First-principles data

orthorhombic PmRhBi (space group Pnma, orthorhombic) by r²SCAN -> cell volume per atom 23.4 Å^3/atom
LiBaP (space group P-6m2) by LAK -> cell volume per atom 25.9 Å^3/atom
orthorhombic Cu2GaSiPS3 (space group Pmn21, orthorhombic) by r²SCAN -> cell volume per atom 18.1 Å^3/atom
monoclinic Cu3Au2O6 (space group C2, monoclinic) by r²SCAN -> cell volume per atom 12.5 Å^3/atom
rhombohedral germanium arsenide (GeAs) (space group R3m, rhombohedral) by r²SCAN+D4 -> cell volume per atom 24.4 Å^3/atom
monoclinic GaAl4As5 (space group P21, monoclinic) by r²SCAN+rVV10 -> cell volume per atom 22.7 Å^3/atom
tetragonal potassium tetrachloroferrate(III) (KFeCl4) (space group I41/a, tetragonal) by r²SCAN+rVV10 -> cell volume per atom 27.7 Å^3/atom; vs observed: KFeCl4 (P21): volume = 29.37 Å³/atom (293 K, diffraction)
triclinic Ag3F8 (space group P-1, triclinic) by HSE -> cell volume per atom 15.6 Å^3/atom; vs observed: Ag3F8 (P21/c): volume = 13.71 Å³/atom (diffraction)
beta-BiFeO3 (space group Pnma) by r²SCAN+U -> cell volume per atom 12.0 Å^3/atom; vs observed: BiFeO3 (R3c): volume = 12.46 Å³/atom (298 K, diffraction)
monoclinic lead sulfide (PbS) (space group P21/m, monoclinic) by r²SCAN -> cell volume per atom 41.4 Å^3/atom; vs observed: PbS (Fm-3m): volume = 26.06 Å³/atom (250 K, diffraction)
tetragonal Mn2PdPt (space group I4/mmm, tetragonal) by GGA-PBE -> cell volume per atom 14.6 Å^3/atom
kalsilite-type KFeSiO4 by GGA-PBE -> cell volume per atom 16.0 Å^3/atom
orthorhombic NaAs (space group P212121, orthorhombic) by HSEsol -> cell volume per atom 23.7 Å^3/atom
tetragonal KPtTl (space group P4/nmm, tetragonal) by r²SCAN -> cell volume per atom 28.6 Å^3/atom
tetragonal CoIrO4 (space group P-421m, tetragonal) by GGA-PBE -> cell volume per atom 9.9 Å^3/atom
rhombohedral GdInCl6 (space group R-3, rhombohedral) by r²SCAN -> cell volume per atom 26.9 Å^3/atom